Calculated properties

Calculations on a (0001)-oriented surface of ScSiTe3 in #148 with DFT-r2SCAN yield a γ_surf of 0.03 J m⁻².
With DFT-r2SCAN, we obtain for a (051)-oriented surface of MoPt2 in #71 a γ_surf of 2.54 J m⁻².
With Boltzmann equation in the hybrid HSE06, we obtain for K2SrBeI4Br2 in #36 (temperature: 300) a HSE06-BTE average phonon linewidth normalized by frequency at 300 K of 9.02 %.
With DFT-HSE06, we obtain for ZnGa2GeN4 in #31 (temperature: 300) a lattice thermal conductivity along the c axis at 300 K (BTE, HSE06) of 95.58 W/(m K).
With r2SCANh, we obtain for antiferroelectric PbZrO3 a magnetic moment per atom of 0.00 μ_B/atom.
Calculations on Heusler Co2HfSn with DFT-r2SCAN yield a magnetic moment per atom of 0.50 μ_B/atom. In the lab, it shows a saturation moment per atom of 0.5025 μB (polycrystal, SQUID magnetometry).
With DFT-r2SCAN, we obtain for GeRe2O6 in #60 a ρ_calc of 9.92 g/cm^3, an energy above the lowest-energy combination of other phases of 67 meV/atom and an atomisation energy per atom of 5.64 eV/atom.
With DFT-r2SCAN, we obtain for ordered Cd0.5Zn0.5Sb0.5As0.5 in #14 a bulk elastic modulus of 57 GPa.
Calculations on ZnBe2Te3 in #156 with r2SCAN+rVV10 yield a magnetic moment per atom of 0.00 μ_B/atom.
Calculations on CrIr2V3O12 in Cmmm with r2SCAN+U yield a magnetic moment per atom of 0.00 μ_B/atom.
Calculations on (As2)(S6)2(As4O6)2 in #166 with evGW0 yield a calculated bandgap of 4.29 eV.
Calculations on Co5Pt in #65 with DFT-r2SCAN yield a shear modulus μ of 105 GPa and a modulus of elasticity in tension of 270 GPa.
Calculations on MgCuP7 in #198 with DFT-r2SCAN yield a calculated direct band gap of 1.78 eV.
Calculations on ordered Na0.5Li0.5MoOBrF4 in #2 (scheme: MBD-FI, parts: layers) with the tool for HSE06 with many-body dispersion yield a HSE06 exfoliation energy without dispersion correction of -2.0 meV Å⁻².
With r2SCAN+U, we obtain for Na2CuTiO4 in #12 a cell volume per atom of 10.6 Å³/atom.
With DFT-r2SCAN, we obtain for a (130)-oriented surface of Li4Ag3Se in #63 a work function φ of 2.97 eV.